Calculated properties

GaAlTa6 [Pm-3] by MACE-MPA-0 (machine-learned potential) => lowest optical phonon frequency at Γ (imaginary shown as negative) 44.64 cm⁻¹
VYO4 [I41/a], on the lattice of ScVO4 by hybrid DFT (HSE06) => theoretical min. direct gap 4.458 eV [measured: unstrained VYO4 (I41/amd): band gap 3.5 eV]
Ge3PbC4 [P-6m2] by r2SCAN+rVV10 => E_f 1.31 eV atom⁻¹
Hf3TaC4 [I4/mmm] by DFT-PBEsol => elastic stiffness coefficient c33 600.9 GPa, elastic stiffness coefficient c44 192.2 GPa, Voigt-Reuss-Hill Poisson ratio ν_VRH 0.195, isotropic aggregate V_P 6.429 km/s, aggregate shear-wave velocity V_S 3.959 km/s, θ_D^el 570.5 K
BiScCs2Te4 [P2/m] by DFT (LDA) (remark: doubtful) => hole effective mass (harmonic mean over directions) 0.396 m_0
MoTiSi2C4 [P3m1] by DFT (r2SCAN) (remark: without LO-TO splitting) => highest phonon wavenumber at q = 0 (without LO–TO splitting) 773 cm⁻¹
Mg2HgBeS4 [R3m] by SevenNet-l3i5 (machine-learned potential) => lowest optical phonon frequency at Γ (imaginary shown as negative) 32.81 cm⁻¹
NaCsCl2 [P4/nmm] by MACE-MPA-0+D3(BJ) (machine-learned potential) (remark: doubtful: the cell is unstable against strain in DFT) => elastic stiffness coefficient c11 13.23 GPa, elastic stiffness coefficient c12 34.14 GPa, elastic stiffness coefficient c13 6.53 GPa, elastic stiffness coefficient c33 30.37 GPa, elastic stiffness coefficient c44 3.40 GPa
orthorhombic PtGe, -0.75% biaxial strain in the (100) plane by DFT (r2SCAN) => volume 16.3 Å³ per atom [measured: unstrained PtGe (Pnma): volume 16.08 Å³/atom (diffraction)]
B4N3As [P3m1], +2.4% biaxial strain in the (0001) plane by SCAN => electronic DOS in a window of about ±0.2 eV centered on the Fermi energy 0.101 states/eV per atom
In3NSb2 [P3m1] by hybrid DFT (HSE06) => E_f 0.25 eV atom⁻¹
BeLi2GeSe4 [I-4], on the lattice of Li2BeSiSe4 by WC => theoretical bandgap energy 1.83 eV
ZnNaKO2 [C2/c] by hybrid DFT (HSE06) => lowest optical phonon frequency at Γ (imaginary shown as negative) 51.36 cm⁻¹
AlGaPAs [R3m], -3% uniaxial strain along [0001] by DFT (r2SCAN) => volume 21.2 Å³ per atom
Zn3Pt2Ba [P6/mmm] by PET-MAD-S 1.6 (machine-learned potential) => E_f -0.63 eV atom⁻¹
CdPb5S6 [P-3m1] by DFT (r2SCAN) => hole effective mass (harmonic mean over directions) 0.229 m_0
SnAlAuS4 [I-4], on the lattice of AgAlSnS4 by HISS => theoretical bandgap energy 2.48 eV
Ti2Se3 [R-3c], +1% biaxial strain in the (0001) plane, other dimensions held by GFN1-xTB (tight binding) => lowest optical phonon frequency at Γ (imaginary shown as negative) 93.85 cm⁻¹
VMo2ZrSi4 [Pmm2] by hybrid DFT (HSE06) => theoretical bandgap energy 0.00 eV
Zn8Mg [I4/mmm] by DFT (r2SCAN) => electronic DOS in a window of about ±0.2 eV centered on the Fermi energy 0.265 states/eV per atom
layered hexagonal MoMgN2, at 12 GPa by DFT (r2SCAN) => shear modulus (VRH average) 230.3 GPa, Young's modulus (Voigt–Reuss–Hill average) 556.4 GPa, elastic stiffness coefficient c11 654.5 GPa, elastic stiffness coefficient c12 203.3 GPa, elastic stiffness coefficient c13 130.0 GPa
CaMn2Sn2 [I4/mmm] by DFT (r2SCAN) => electronic DOS in a window of about ±0.2 eV centered on the Fermi energy 0.325 states/eV per atom, largest on-site spin moment 3.979 μB
Bi2Se2Te [Cm] by r2SCAN+D3(BJ) => maximum phonon frequency at Γ (simulation cell) 169.2 cm⁻¹
Au6BSn2 [Fm-3m] by r2SCAN+rVV10 => volume 18.1 Å³ per atom